- LiC2O2 [C2/m]: rev-vdW-DF2 formation energy from the elements -1.14 eV/atom
- MgZn4Te5 [P3m1]: HSEsol high-frequency dielectric constant 6.84, wavenumber of the lowest optical phonon at the Γ point 16 1/cm, highest optical phonon frequency for q → 0 including the nonanalytic term 303 1/cm
- Ca2Cu(PO4)2 [P-1]: r2SCAN+U magnetic moment 0.00 Bohr magnetons per atom
- tetragonal Au₂Sc [I4/mmm]: Eliashberg theory (on r2SCAN's linear response, with PBEsol's spin-orbit correction) Sommerfeld constant from r2SCAN with any spin-orbit coupling correction included 2.82 mJ/(mol K²), anisotropic Eliashberg T_c (r2SCAN, with any spin-orbit correction) 0.0 K, electron-phonon coupling constant 0.19, r2SCAN-based isotropic Migdal–Eliashberg critical temperature corrected for spin-orbit interaction where applicable 0.0 K, λ⟨ω²⟩ (r2SCAN, with any SOC correction) 51 meV², logarithmically averaged phonon energy ħω_log 11.3 meV
- trigonal Mo₂TeSe₃ [P3m1]: HSE theoretical energy band gap 1.09 eV [expt.: Mo2TeSe3 (alloy, P63/mmc): optical gap 1.42 eV (1 layer, photoluminescence peak)]
- hexagonal sodium chromium oxide (NaCrO₂) [P6₃/mmc]: r2SCAN+U atomic volume 10.2 A^3/atom
- ScIr3B2 [P-62m]: r2SCAN, for the best-conducting or the mean polarisation (remark: above a zero of ε1 at 0.67 eV that is too damped to count) E_pl of the lowest plasmon mode (best-conducting or average polarization) 19.03 eV
- hexagonal AlScCO [P6₃mc]: Boltzmann equation in r2SCAN fractional contribution of intermode tunnelling to κ_ph at T = 300 K from the phonon Boltzmann equation in r2SCAN 0.59 %, lattice thermal conductivity anisotropy ratio κ_max/κ_min at 300 K (BTE, r2SCAN) 1.17, smallest principal value of the lattice thermal conductivity tensor at 300 K from the Boltzmann transport equation with r²SCAN 23.79 W/m-K, mean relative phonon linewidth at 300 K (BTE, r2SCAN) 0.93 %, lattice thermal conductivity (κ_xx + κ_yy + κ_zz)/3 at 300 K (r2SCAN, BTE) 26.40 W/m-K
- Ti2NbBi [P4/mmm]: the Boltzmann equation for a metal (on r2SCAN's electron-phonon coupling, with PBEsol's spin-orbit correction) electronic mean free path ℓ at T = 300 K from r²SCAN, with any spin–orbit coupling correction included 4.2 nm, intrinsic (phonon-limited) resistivity ρ_e-ph at T = 300 K (r²SCAN plus SOC correction, if any) 35.22 μΩ cm, r2SCAN resistivity of a square wire of width 8 nm at 300 K, including any spin-orbit correction 35.1 μΩ cm, r2SCAN Drude scattering time τ of electrons at 300 K, including any SOC correction 9.8 fs, ρ_max/ρ_min over directions (r2SCAN, SOC-corrected where applicable) 1.68, phonon-limited resistivity at 300 K along the most conductive direction (r2SCAN, with any spin-orbit correction) 25.76 μΩ cm
- hexagonal AlInO₃ [P6₃/mmc]: HSE theoretical direct band gap 4.44 eV, theoretical SOC-corrected band gap 4.11 eV
- tetragonal ZnLiCsS₂ [I-4m2], temperature: 300, mass of: Cs, mass: 23.0: Boltzmann equation in r2SCAN, with Cs's mass set to 23 directionally averaged κ_L at 300 K from the r2SCAN phonon BTE with one element's mass altered 4.04 W/m-K, largest eigenvalue of κ_lat (r2SCAN, phonon BTE, T = 300 K, one element's mass altered) 5.31 W/m-K, lattice thermal conductivity along the least conductive direction at 300 K (BTE, r2SCAN, one element's atomic mass modified) 1.50 W/m-K, κ_L,max/κ_L,min at 300 K (r²SCAN, BTE, mass of one element modified) 3.54, direction-averaged κ_L at 300 K without isotope scattering (r2SCAN phonon BTE, modified atomic mass for one element) 4.14 W/m-K, r²SCAN BTE mode-averaged phonon linewidth normalized by frequency at 300 K with mass substitution on one element 1.88 %
- CuAu-ordered copper indium disulfide [P-4m2]: r²SCAN phonon thermal conductivity κ_ph in the direction where it is highest, from the Boltzmann equation with r2SCAN at 300 K 9.98 W/m-K
- hexagonal PdLaP [P6₃/mmc]: r²SCAN magnetic moment 0.00 Bohr magnetons per atom
- CaPtZn2 [Pnma]: r²SCAN rigidity modulus 23 GPa, modulus of elasticity in tension 64 GPa
- (111)-oriented orthorhombic AlNaP₂S₆ surface [Fdd2]: r²SCAN (remark: may be polar) γ_surf 0.26 J m⁻²
- orthorhombic VCu₂KS₄ [Ama2]: r2SCAN+rVV10 bulk modulus B 31 GPa